MACE-MPA-0 (machine-learned potential) run on As1 Ba1 Cu1 O1 Sr1 (space group Pm) finished: modulus of rigidity (Hill average) = 29.43 GPa, Hill-averaged Young's modulus = 74.38 GPa, maximum zone-centre vibrational frequency of the computational cell = 394.7 1/cm, ΔE_mix vs. P21/m Ba₂CuAsO and P21/m Sr₂CuAsO = 10.69 meV atom⁻¹, Poisson's ratio (Voigt–Reuss–Hill average) = 0.264, isotropic aggregate VP = 4.103 km/s
DFT-LDA run on As2 B1 Cs3(110) surface (space group C2/c), d_slab = 20.2 Å finished: electron affinity χ = 1.56 eV
MACE-MPA-0 (machine-learned potential) run on CrMn2C (space group Cmcm) finished: modulus of rigidity (Hill average) = 97.97 GPa, Hill-averaged Young's modulus = 254.6 GPa, Poisson's ratio (Voigt–Reuss–Hill average) = 0.299, isotropic aggregate VP = 6.595 km/s, isotropic aggregate VS = 3.530 km/s, θD from the mean sound velocity = 560.5 K
r²SCAN+D3(BJ)-ATM run on strontium peroxide (space group Immm) finished: volume per atom = 15.1 Å^3/atom [experiment: SrO2 (I4/mmm): volume 13.76 Å³/atom (diffraction)]
SevenNet-l3i5 (machine-learned potential) run on Hg2 S1 Te3 Zn2(010) surface (space group Cm), d_slab = 8.7 Å finished: surface energy = 0.10 J/m2
SevenNet-0 (machine-learned potential) run on Ag2 Ge1 Hg1 S4 (space group I4̄2m), O_S, on 1 of 16 sublattice sites finished: substitution energy E_sub = -0.95 eV
DFT (PBEsol) run on Ba2 Bi2 O2 Te3 (space group C2/m), V_Te× (6-fold site), 27-atom supercell, elemental reference states finished: E_f = 1.88 eV
DFT-LDA run on Co4 Ge6 Zr1(100) surface (space group I4̄2m), d_slab = 9.2 Å finished: near-Fermi-level density of states (DOS, window half-width ≈ 0.2 eV) = 0.688 states/eV per atom
optB88-vdW run on C1 Sc3 Si1 (space group Pm3̄m), C_Si×, 35-atom supercell finished: near-Fermi-level density of states (DOS, window half-width ≈ 0.4 eV) = 0.527 states/eV per atom
DFT-LDA run on Ca5 Sb3 (space group P6₃/mcm), Pb_Sb, on 1 of 12 sublattice sites finished: near-Fermi-level density of states (DOS, window half-width ≈ 0.4 eV) = 0.317 states/eV per atom
hybrid DFT (HSE06) run on B1 Cu1 Hg2 S4 (space group I4̄), Al_Hg (site 1 of 2), on 1 of 8 sublattice sites (remark: doubtful: the k-mesh, or the interpolation on it, may be too coarse) finished: calculated maximum bandgap in the neighbourhood of the Fermi energy = 1.180 eV
PBEsol+SOC run on Mn1 Ti1 W2 (space group F4̄3m) finished: near-Fermi-level density of states (DOS, window half-width ≈ 0.2 eV) = 0.611 states/eV per atom
DFT (PBEsol) run on B4 Nb1 Ti2 (space group Immm) finished: heat of formation = -0.96 eV atom⁻¹
hybrid DFT (HSE06) run on Au1 Ba1 Sn1(112̄0) surface (space group P6̄m2), d_slab = 7.3 Å finished: calculated band gap = 0.00 eV
DFT (r2SCAN) run on B1 Ir1 N1 Sr1 (space group P4/nmm) finished: a-axis length = 3.773 Å, c lattice constant = 8.056 Å
LDA+U run on MgCu2O3 (space group Pmmn), (010) surface, 4.7 Å film finished: work function Φ = 6.20 eV
sX-LDA run on bismuth selenobromide (space group P3m1), free-standing 2D crystal, thickness of 4 layers finished: calculated Eg^dir = 1.249 eV [experiment: BiSeBr (Pnma): smallest direct gap 1.54 eV (film, room-temperature photoluminescence peak)]
SevenNet-l3i5 (machine-learned potential) run on Fe1 O6 Os1 Sr1 (space group P312) finished: volume per atom = 14.1 Å^3/atom
DFT-LDA run on As4 S3 Sc8 (space group C2/m), In_Sc (next to 3 As and 2 S), 6.25% In doping finished: near-Fermi-level density of states (DOS, window half-width ≈ 0.4 eV) = 0.430 states/eV per atom
EV93 run on RbLi2BiCl6 (space group R-3), (11-20) surface, 9.9 Å film (remark: doubtful: the cell's symmetry or starting geometry may have kept it from a lower structure) finished: ionization potential (IP) = 6.72 eV
DFT (r2SCAN) run on Ir1 Pt2 Zr1 (space group P4/mmm), Hf_Zr, on 1 of 8 sublattice sites finished: substitution energy E_sub = -0.15 eV
hybrid DFT (HSE06) run on MgVO3 (space group Cmcm), (110) surface, 9.3 Å film finished: magnetic moment = 0.20 μB per atom
r²SCAN+rVV10 run on Pd4 Pt6 Si5 (space group C2) finished: near-Fermi-level density of states (DOS, window half-width ≈ 0.4 eV) = 0.320 states/eV per atom
HISS run on Ca1 Ga4 Ni1 (space group Pmma), Au_Ni, on 1 of 4 sublattice sites finished: near-Fermi-level density of states (DOS, window half-width ≈ 0.4 eV) = 0.262 states/eV per atom
DFT (PBEsol) run on L12 CrPt₃, Cu_Pt, on 1 of 24 sublattice sites finished: near-Fermi-level density of states (DOS, window half-width ≈ 0.4 eV) = 1.024 states/eV per atom, spin polarisation near the Fermi level = 63.12 %, total spin moment per cell = 21.12 μ_B, largest single-site spin moment (m_max) = 2.762 μ_B
DFT (PBEsol) run on Co1 Rh1 Ta4 (space group P4/mcc) finished: near-Fermi-level density of states (DOS, window half-width ≈ 0.4 eV) = 0.844 states/eV per atom
optB86b-vdW run on CaRuBN (space group P4/nmm), (100) surface, 7.1 Å film finished: near-Fermi-level density of states (DOS, window half-width ≈ 0.2 eV) = 0.641 states/eV per atom
r²SCAN+SOC run on Bi1 Cs1 Na2(101̄0) surface (space group P3̄m1), d_slab = 9.7 Å (remark: doubtful: it includes the strain energy of another functional's geometry) finished: surface energy = 0.28 J/m2
DFT (r2SCAN) run on Cd5 Se3 Te2 (space group Cm), As_Te (site 1 of 2), on 1 of 6 sublattice sites (remark: doubtful: the moment doesn't fit the electron count, so bands are partly filled on this k-mesh) finished: total spin moment per cell = 0.555 μ_B, largest single-site spin moment (m_max) = 0.100 μ_B
BEEF-vdW run on In2 Nb1 O8 V1 (space group I4̄) (remark: doubtful) finished: electron effective mass m* = 1.44 m0
DFT (PBEsol) run on As4 Hf1 Ti4 Zr3 (space group Amm2) finished: heat of formation = -1.04 eV atom⁻¹
BEEF-vdW run on Bi2 In4 Li2 S3 Se1 (space group C2) (remark: doubtful: it includes the strain energy of another functional's geometry) finished: heat of formation = -0.54 eV atom⁻¹